Simulation summary

compound; symmetry; case; method; remark; result; expt.
Au2CrInO4; C2/m, monoclinic; -; hybrid DFT (HSE06); not the ground state; calculated band gap E_g 1.29 eV; -
Sn2PtSe6; P-31m; +1.5% biaxial strain in the (0001) plane, other dimensions held; DFT (LDA); -; calculated band gap E_g 0.36 eV; -
Ba2PdAuP2; P-6m2, hexagonal; at 2 GPa; rev-vdW-DF2; -; mean atomic volume 24.7 Å³/atom; -
SnSiC; P-3m1, trigonal; under uniaxial strain of +3% in the [1-100] direction; SOGGA; -; mean atomic volume 17.8 Å³/atom; -
inverse perovskite Ba3PbO; Pm-3m, cubic; -; PBEsol+D3; -; ΔH_f -1.47 eV/atom; -
Ca2Al3GaTe8; Pm; -; evGW0@PBEsol; -; calculated band gap E_g 2.00 eV; -
GaB2P3; P3m1, trigonal; -; DFT (LDA); -; mean atomic volume 13.8 Å³/atom; -
wurtzite ZnS; -; -; DFT (LDA); without LO-TO splitting; maximum zone-center phonon frequency (no LO-TO splitting) 349 cm^-1; ZnS (F-43m): highest zone-centre phonon 278 cm⁻¹ (at 16 K, by Raman scattering)
Sc2SeTe; R-3m, rhombohedral; -; HISS; -; mean atomic volume 22.5 Å³/atom; -
AlBiO3; C2/m, monoclinic; -; DFT (r2SCAN); without LO-TO splitting; maximum zone-center phonon frequency (no LO-TO splitting) 658 cm^-1; -
BaMg2AgAu; I4mm, tetragonal; -; r²SCAN+SOC; -; density of states N(E) averaged over approximately E_F ± 0.2 eV 0.470 states/eV per atom; -
GaAu2Sb; R-3m, rhombohedral; -; hybrid DFT (HSE06); -; calculated band gap E_g 0.00 eV; -